[PBE+D3] GaAl2P3 [Imm2]: Hill-averaged shear modulus GH = 47.51 GPa, Hill-averaged Young's modulus = 120.1 GPa
[SevenNet-0 (machine-learned potential)] ScInSi₂O₇ [#5]: Hill-averaged shear modulus GH = 60.95 GPa, Hill-averaged Young's modulus = 161.1 GPa, maximum phonon frequency at Γ (simulation cell) = 1106 cm^-1, mixing energy relative to In₂Si₂O₇ and Sc₂Si₂O₇ in the C2/m structure = 2.853 meV atom⁻¹
[r²SCAN+rVV10] YScN₂ [#123]: Hill-averaged shear modulus GH = 144.4 GPa, Hill-averaged Young's modulus = 345.3 GPa, mixing energy relative to ScN and YN in the Fm3̄m structure = 92.40 meV atom⁻¹, Hill-averaged Poisson ratio = 0.196, longitudinal acoustic velocity (polycrystalline average) = 8.623 km s⁻¹, speed of sound (shear waves, polycrystal) = 5.304 km s⁻¹
[DFT (LDA)] ordered Al₀.₅Ga₀.₅P [#115]: Hill-averaged shear modulus GH = 50.32 GPa, Hill-averaged Young's modulus = 126.6 GPa, maximum phonon frequency at Γ (simulation cell) = 447.2 cm^-1, mixing energy relative to GaP and AlP in the F4̄3m structure = 4.020 meV atom⁻¹, Hill-averaged Poisson ratio = 0.258, longitudinal acoustic velocity (polycrystalline average) = 6.854 km s⁻¹
[DFT-PBEsol] Cd₃HgSTe₃ [#156]: Hill-averaged shear modulus GH = 13.50 GPa, Hill-averaged Young's modulus = 36.77 GPa, elastic stiffness coefficient c11 = 62.78 GPa, elastic stiffness coefficient c12 = 37.10 GPa, elastic stiffness coefficient c13 = 31.28 GPa
[PET-MAD-S 1.6 (machine-learned potential)] TaNbN [#157]: Hill-averaged shear modulus GH = 97.91 GPa, Hill-averaged Young's modulus = 257.1 GPa, elastic stiffness coefficient c11 = 348.3 GPa, elastic stiffness coefficient c12 = 142.3 GPa, elastic stiffness coefficient c13 = 187.2 GPa, elastic stiffness coefficient c33 = 330.1 GPa
[PET-OMat-S (machine-learned potential)] Ni2GaAs [Pmn21]: Hill-averaged shear modulus GH = 49.85 GPa, Hill-averaged Young's modulus = 132.5 GPa
[PET-OMAD-S (machine-learned potential)] Rh2SbSe8 [P-1]: Hill-averaged shear modulus GH = 31.09 GPa, Hill-averaged Young's modulus = 78.87 GPa, maximum phonon frequency at Γ (simulation cell) = 224.8 cm^-1, Hill-averaged Poisson ratio = 0.268, longitudinal acoustic velocity (polycrystalline average) = 3.776 km s⁻¹, speed of sound (shear waves, polycrystal) = 2.124 km s⁻¹
[MACE-MPA-0 (machine-learned potential)] MgZnAl4O8 [F-43m]: Hill-averaged shear modulus GH = 98.85 GPa, Hill-averaged Young's modulus = 253.1 GPa, elastic stiffness coefficient c11 = 275.5 GPa, elastic stiffness coefficient c12 = 150.1 GPa, elastic stiffness coefficient c44 = 134.1 GPa
[MACE-MPA-0 (machine-learned potential)] ordered In₀.₅Ga₀.₅Sb [#31]: Hill-averaged shear modulus GH = 21.32 GPa, Hill-averaged Young's modulus = 55.13 GPa, Hill-averaged Poisson ratio = 0.293, Vickers hardness (empirical model) = 3.219 GPa, longitudinal acoustic velocity (polycrystalline average) = 3.665 km s⁻¹, speed of sound (shear waves, polycrystal) = 1.984 km s⁻¹
[PET-OMAD-S+D3(BJ) (machine-learned potential)] K₂AuAs [#63]: Hill-averaged shear modulus GH = 15.02 GPa, Hill-averaged Young's modulus = 38.14 GPa, maximum phonon frequency at Γ (simulation cell) = 225.0 cm^-1, Hill-averaged Poisson ratio = 0.270, longitudinal acoustic velocity (polycrystalline average) = 2.931 km s⁻¹, speed of sound (shear waves, polycrystal) = 1.646 km s⁻¹
[PET-OMat-S (machine-learned potential)] Sn₂GeCSi₈ [#8]: Hill-averaged shear modulus GH = 39.36 GPa, Hill-averaged Young's modulus = 98.86 GPa, maximum phonon frequency at Γ (simulation cell) = 580.6 cm^-1, mixing energy relative to SnGeSi₄ and SnCSi₄ in the Cm structure = 29.75 meV atom⁻¹, Hill-averaged Poisson ratio = 0.256, Vickers hardness (empirical model) = 5.943 GPa
[DFT-PBE] ordered Sn₀.₅Ge₀.₅O₂ [#71]: Hill-averaged shear modulus GH = 93.80 GPa, Hill-averaged Young's modulus = 239.5 GPa, Hill-averaged Poisson ratio = 0.277, longitudinal acoustic velocity (polycrystalline average) = 6.933 km s⁻¹, speed of sound (shear waves, polycrystal) = 3.852 km s⁻¹, Debye temperature (elastic) = 571.3 K
[PET-OMat-S+D3(BJ) (machine-learned potential)] Y₂ScIn₃N₆ [#5]: Hill-averaged shear modulus GH = 96.12 GPa, Hill-averaged Young's modulus = 241.3 GPa, Hill-averaged Poisson ratio = 0.255
[DFT-PBE] Cd6TeS3Se2 [Cm]: Hill-averaged shear modulus GH = 15.27 GPa, Hill-averaged Young's modulus = 41.26 GPa, maximum phonon frequency at Γ (simulation cell) = 263.0 cm^-1, mixing energy relative to Cd₃S₂Se and Cd₃Te₂Se in the Cm structure = 10.62 meV atom⁻¹, Hill-averaged Poisson ratio = 0.351, longitudinal acoustic velocity (polycrystalline average) = 3.623 km s⁻¹
[PBE+D3(BJ)] ScSbTe₃ [#10]: Hill-averaged shear modulus GH = 21.86 GPa, Hill-averaged Young's modulus = 54.06 GPa, maximum phonon frequency at Γ (simulation cell) = 232.3 cm^-1
[EAM (force field)] Fe₃CoNi₈ [#47]: Hill-averaged shear modulus GH = 67.83 GPa, Hill-averaged Young's modulus = 178.2 GPa, Hill-averaged Poisson ratio = 0.314
[PET-OMat-S (machine-learned potential)] CsMoFeP₂ [#119]: Hill-averaged shear modulus GH = 14.30 GPa, Hill-averaged Young's modulus = 37.93 GPa, elastic stiffness coefficient c11 = 46.43 GPa, elastic stiffness coefficient c12 = 40.54 GPa, elastic stiffness coefficient c13 = 24.84 GPa, elastic stiffness coefficient c33 = 53.90 GPa
[PET-OMat-S (machine-learned potential)] WIrO₄ [#65] (remark: doubtful: it relaxed to a cell whose proportions differ from the given one's by over 8%): Hill-averaged shear modulus GH = 89.51 GPa, Hill-averaged Young's modulus = 239.3 GPa, Hill-averaged Poisson ratio = 0.337, longitudinal acoustic velocity (polycrystalline average) = 5.865 km s⁻¹, speed of sound (shear waves, polycrystal) = 2.912 km s⁻¹, Debye temperature (elastic) = 430.6 K
[PET-MAD-S 1.6 (machine-learned potential)] ordered Hf₀.₂₅Ti₀.₇₅Si₂ [#38]: Hill-averaged shear modulus GH = 98.26 GPa, Hill-averaged Young's modulus = 236.3 GPa, Hill-averaged Poisson ratio = 0.202
[PET-OMat-S (machine-learned potential)] TaNb₃AsP₃ [#8]: Hill-averaged shear modulus GH = 102.0 GPa, Hill-averaged Young's modulus = 257.9 GPa, maximum phonon frequency at Γ (simulation cell) = 387.4 cm^-1, mixing energy relative to Nb₄AsP₃ and Ta₄AsP₃ in the Cm structure = 1.222 meV atom⁻¹, Hill-averaged Poisson ratio = 0.265, longitudinal acoustic velocity (polycrystalline average) = 6.357 km s⁻¹
[DFT-PBE] InAs (indium arsenide) (remark: doubtful: the k-mesh, or the interpolation on it, may be too coarse): Hill-averaged shear modulus GH = 20.05 GPa, Hill-averaged Young's modulus = 52.83 GPa, elastic stiffness coefficient c11 = 66.33 GPa, elastic stiffness coefficient c12 = 39.34 GPa, elastic stiffness coefficient c44 = 26.14 GPa, Hill-averaged Poisson ratio = 0.318; vs experimental value: shear modulus 31.4 GPa (zincblende, isotropic polycrystal average), Young's modulus 74 GPa, C11 83.3 GPa (cubic ZnS structure), C12 45 GPa (cubic, single crystal, 298 K, adiabatic), C44 39.6 GPa, Poisson's ratio 0.282 (isotropic average of measured elastic constants)
[PET-MAD-S 1.6 (machine-learned potential)] Hf₅TiC₆ [#12]: Hill-averaged shear modulus GH = 176.5 GPa, Hill-averaged Young's modulus = 418.3 GPa
[DFT-PBEsol] ZnCdIn₄O₈ [#216]: Hill-averaged shear modulus GH = 50.54 GPa, Hill-averaged Young's modulus = 135.8 GPa, maximum phonon frequency at Γ (simulation cell) = 615.1 cm^-1, mixing energy relative to ZnIn₂O₄ and CdIn₂O₄ in the Fd3̄m structure = 10.52 meV atom⁻¹, Hill-averaged Poisson ratio = 0.343, longitudinal acoustic velocity (polycrystalline average) = 5.584 km s⁻¹
[DFT-PBE] InGaAlAs₃ [#44]: Hill-averaged shear modulus GH = 34.03 GPa, Hill-averaged Young's modulus = 85.45 GPa
[DFT-PBE] ordered Zr₀.₇₅Ti₀.₂₅O₂ [#21]: Hill-averaged shear modulus GH = 42.23 GPa, Hill-averaged Young's modulus = 117.2 GPa, mixing energy relative to TiO₂ and ZrO₂ in the I41/amd structure = 18.77 meV atom⁻¹, Hill-averaged Poisson ratio = 0.388, longitudinal acoustic velocity (polycrystalline average) = 7.159 km s⁻¹, speed of sound (shear waves, polycrystal) = 3.065 km s⁻¹
[DFT-PBEsol] Al₆As₂PSb₃ [#157]: Hill-averaged shear modulus GH = 32.55 GPa, Hill-averaged Young's modulus = 83.17 GPa, maximum phonon frequency at Γ (simulation cell) = 400.8 cm^-1, mixing energy relative to Al₂AsSb and Al₂PSb in the P3m1 structure = -1.171 meV atom⁻¹
[PET-MAD-S 1.6 (machine-learned potential)] In₂Al₄Ga₂As₅N₃ [#6]: Hill-averaged shear modulus GH = 47.23 GPa, Hill-averaged Young's modulus = 120.5 GPa, maximum phonon frequency at Γ (simulation cell) = 696.1 cm^-1, mixing energy relative to In₂Ga₆As₅N₃ and In₂Al₆As₅N₃ in the Pm structure = 28.28 meV atom⁻¹, Hill-averaged Poisson ratio = 0.276, Vickers hardness (empirical model) = 7.132 GPa
[MACE-MPA-0 (machine-learned potential)] MnFe₅ [#10]: Hill-averaged shear modulus GH = 83.86 GPa, Hill-averaged Young's modulus = 210.7 GPa, Hill-averaged Poisson ratio = 0.256, longitudinal acoustic velocity (polycrystalline average) = 5.659 km s⁻¹, speed of sound (shear waves, polycrystal) = 3.241 km s⁻¹, Debye temperature (elastic) = 473.8 K
[PET-OMAD-S (machine-learned potential)] TaV₅N₆ [#189]: Hill-averaged shear modulus GH = 191.8 GPa, Hill-averaged Young's modulus = 477.9 GPa, elastic stiffness coefficient c11 = 561.0 GPa, elastic stiffness coefficient c12 = 189.0 GPa, elastic stiffness coefficient c13 = 168.2 GPa, elastic stiffness coefficient c33 = 650.6 GPa
[PET-OMat-S (machine-learned potential)] Pd2Ni3 [C2/m]: Hill-averaged shear modulus GH = 61.41 GPa, Hill-averaged Young's modulus = 165.6 GPa, Hill-averaged Poisson ratio = 0.348, longitudinal acoustic velocity (polycrystalline average) = 5.096 km s⁻¹, speed of sound (shear waves, polycrystal) = 2.459 km s⁻¹, Debye temperature (elastic) = 352.5 K
[MACE-MPA-0 (machine-learned potential)] Tl₃Ag [#225]: Hill-averaged shear modulus GH = 0.59 GPa, Hill-averaged Young's modulus = 1.76 GPa, maximum phonon frequency at Γ (simulation cell) = 61.81 cm^-1, Hill-averaged Poisson ratio = 0.490